Computed values

## La2Hf2O7 (P21/c, #14)
HSE06 hybrid DFT results
computed E_g: 5.30 eV
experimental value: La2Hf2O7 (amorphous): optical gap 5.43 eV (film, indirect, annealed at 850 C, transmittance Tauc plot)

## Cs2PbO2 (P-1)
G0W0 with spin-orbit coupling results
computed E_g: 3.37 eV

## K2PdS2 (Immm, #71)
HSE06 hybrid DFT results
computed E_g: 2.24 eV

## CuGeON (Pmc21, #26)
r²SCANh results
computed E_g: 2.05 eV

## Mg8AlSb7F40 (P1, #1)
HSE06 hybrid DFT results
computed E_g: 5.65 eV

## K2GeTe4 (P21/c, #14)
HSE06 hybrid DFT results
computed E_g: 1.70 eV

## Ag40Sb7BS32 (Cm, #8)
r²SCANh results
computed E_g: 1.60 eV

## Mn8Si2B3 (Pmmn, #59)
r2SCAN meta-GGA results
computed E_g: 0.00 eV

## PbGeS2 (P21/c, #14)
HSE06 hybrid DFT results
computed E_g: 1.77 eV

## BaSrTi2O6 (P4/mmm)
r²SCANh results
computed E_g: 3.05 eV
experimental value: Ba0.5Sr0.5TiO3 (alloy, Pm-3m): optical gap 3.96 eV (film)

## ZnAlSbTe (R3m)
DD-RSH-CAM with spin-orbit coupling results
computed E_g: 2.04 eV

## Ni3IrSi2 (Pmc21)
r2SCAN meta-GGA results
computed E_g: 0.00 eV

## HgCdO2 (C2/m, #12)
DD-r²SCANH with spin-orbit coupling results
computed E_g: 2.53 eV

## La2ZnO4 (Cmce, #64)
HSE06 hybrid DFT results
computed E_g: 3.53 eV

## V5GaC2 (Immm, #71)
HSE06 hybrid DFT results
computed E_g: 0.00 eV

## Rb2MnF6 (P63mc, #186)
r²SCAN+U results
computed E_g: 4.13 eV

## CaMg2Bi2 (P-3m1, #164)
HSE06 hybrid DFT results
computed E_g: 1.06 eV

## Tm2Mg3Ru (P4/mmm)
r2SCAN meta-GGA results
remark: 4f levels left out
computed E_g: 0.00 eV

## Ga2Te5 (I4/m, #87)
HSE06 hybrid DFT results
computed E_g: 1.63 eV
experimental value: Ga2Te5 (I4/m): smallest direct gap 1.36 eV (film, optical absorption corrected for scattering)

## Rb3Y(BO3)2 (Pnnm, #58)
HSE06 hybrid DFT results
computed E_g: 4.75 eV

## Ba3(BO3)P (P63/mmc)
HSE06 hybrid DFT results
computed E_g: 2.27 eV

## Hf6Zn6N (Fd-3m, #227)
r²SCAN+rVV10 results
computed E_g: 0.00 eV

## anti-Ruddlesden-Popper Sr4P2O (I4/mmm, #139)
DD-r²SCANH with spin-orbit coupling results
computed E_g: 2.32 eV

## Ba3(BO3)As (P63/mmc, #194)
DD-RSH-CAM with spin-orbit coupling results
computed E_g: 2.82 eV